DFT results

MgAl2GeN4 (I-42m) by HSE06+BSE → n at 589 nm including e–h interaction 2.284
ZnAlPSe (R3m) by GGA-PBEsol → hole effective mass (harmonic mean over directions) 0.296 m_0, polycrystalline shear modulus in the Voigt-Reuss-Hill approximation 37.58 GPa, Young's modulus (Voigt–Reuss–Hill average) 96.75 GPa, elastic stiffness c11 133.8 GPa, elastic stiffness c12 50.74 GPa
B19 WIr (Pmma) by GGA-PBEsol → atomic volume 14.7 Å^3/atom; vs expt.: volume 14.78 Å³/atom (diffraction)
Ga₅P₄Sb (No. 44), +0.5% (100) biaxial strain by r2SCAN meta-GGA → total energy per atom referenced to zero strain 0.614 meV atom⁻¹, mean in-plane stress σ_∥ (positive = tensile) 0.888 GPa
SnIn₂Te₅ (No. 1) by GGA-PBEsol → formation energy from the elements -0.14 eV atom⁻¹
BiInCl₆ (No. 149) by PET-MAD-S 1.6+D3(BJ) (machine-learned potential) → lowest zone-centre optic mode frequency (negative when imaginary) 22.94 cm^-1
ZrHf₅O₆ (No. 174) by MACE-MPA-0 (machine-learned potential) → transverse acoustic velocity v_T in polycrystalline form 2.030 km/s, Θ_D (elastic) 291.3 K
Cd₃Ca₂Se₄Te (No. 8) by r2SCAN meta-GGA → density 5.613 g cm⁻³, mean distance to the closest neighbouring atom 2.827 Å, lattice constant a 13.11 Å, lattice parameter b 5.887 Å, c lattice constant 9.260 Å, angle β between the conventional lattice vectors a and c 134.5 °
Al₂In₃AsSb₄ (No. 160), +2% biaxial strain in (10-10), no Poisson relaxation by SevenNet-0 (machine-learned potential) → lowest zone-centre optic mode frequency (negative when imaginary) 25.70 cm^-1
ZnS (P3m1), +5.4% shear strain between [0001] and [1-100] by evGW0@PBEsol → computed minimum direct band gap 3.411 eV; vs expt.: unstrained ZnS (zincblende, F-43m): band gap 3.8 eV (direct)
BaMgCuAs2 (I-4m2) by PET-OMAD-S (machine-learned potential) → K_0 53 GPa
chalcopyrite zinc silicon diarsenide (No. 122), at a pressure of 6 GPa by GGA-PBEsol → lattice constant a 5.469 Å, c lattice constant 10.68 Å, density 5.058 g cm⁻³, mean distance to the closest neighbouring atom 2.336 Å, shortest As nearest-neighbour distance 2.322 Å, longest As bond length in the first coordination shell 2.379 Å; vs expt.: ZnSiAs2 (chalcopyrite, I-42d) at ambient pressure: a = 5.606, c = 10.886 Å (298 K), density 4.7 g/cm³
Mg₄SiGeO₈ (No. 216) by r2SCAN meta-GGA → density 3.988 g cm⁻³, mean distance to the closest neighbouring atom 1.812 Å, lattice constant a 8.157 Å, avg. NN distance at the Mg site (6 neighbors) 2.066 Å
MgBaB₂O₅ (No. 5), -0.5% (100) biaxial strain by HSE06 hybrid DFT → longest Ba bond length in the first coordination shell 3.062 Å, out-of-plane strain normal to (100) 0.368 %
LiNbO3-type lithium metatantalate, at a pressure of 5 GPa by r2SCAN meta-GGA → computed minimum direct band gap 4.504 eV; vs expt.: LiTaO3 (R3c) at ambient pressure: smallest direct gap 4.9 eV (298 K)
potassium hexafluoroaurate(V) (KAuF₆) (No. 148) by HSE06 hybrid DFT → computed energy band gap 4.43 eV